Calculated properties

Compound & Space group & Method & Volume [Å³ per atom] & lab value \\
\hline
alpha-PbO2-type SnO2 & Pbcn & r2SCANh & 11.7 & SnO2 (P42/mnm): volume 11.92 Å³/atom (diffraction) \\
ordered Cd0.75Zn0.25Te & P-43m, No. 215 & HSE06+D3 & 31.9 & - \\
CuZr7O16 & P1 & PBE0 & 11.3 & - \\
FeAl & P4/mmm, No. 123 & DFT (r2SCAN) & 12.6 & FeAl (Pm-3m): volume 12.32 Å³/atom (diffraction) \\
Cr2SiO4 & Fddd, No. 70 & r2SCANh & 10.9 & volume 10.89 Å³/atom (diffraction) \\
Hf5TiC5 & C2/m, No. 12 & DFT (r2SCAN) & 13.2 & - \\
CaHfIr2 & P4/mmm, No. 123 & DFT (PBEsol) & 18.2 & - \\
DySe & Fm-3m, No. 225 & DFT (r2SCAN) & 23.5 & - \\
YHg8Cd7O16 & C2/m, No. 12 & hybrid DFT (HSE06) & 16.8 & - \\
Nb5Sb4 & I4/m, No. 87 & r2SCAN+rVV10 & 21.2 & volume 21.02 Å³/atom (diffraction) \\
Fe14CoAl & R3m, No. 160 & DFT (r2SCAN) & 11.8 & - \\
LaPdSi3 & I4mm & DFT (r2SCAN) & 18.4 & - \\
CaZn4O5 & P3m1 & DFT (r2SCAN) & 12.8 & - \\
Mg31NbC48 & Cm & r2SCANh & 10.8 & - \\
TbPdAs & Pnma, No. 62 & DFT (r2SCAN) & 19.3 & - \\
Ca2PdAg & P4/mmm & DFT (r2SCAN) & 23.3 & - \\
In3Te2Se2 & C2/m & r2SCAN+rVV10 & 27.8 & - \\
Mg2Ni4C & I4_1/amd, No. 141 & DFT (PBEsol) & 11.5 & - \\
ZrCuSiAs-type LaZnAsO & - & DFT (r2SCAN) & 19.0 & - \\
ScAl2 & Cmmm, No. 65 & DFT (r2SCAN) & 18.0 & - \\
CuCdIn4 & P4/mcc & r2SCAN+rVV10 & 21.7 & - \\
Ti4SnO10 & P-1, No. 2 & DFT (r2SCAN) & 10.8 & - \\
In8SnSi7O28 & Cm, No. 8 & B3LYP & 12.6 & - \\
Ti6O2N & P-31m, No. 162 & DFT (r2SCAN) & 12.1 & - \\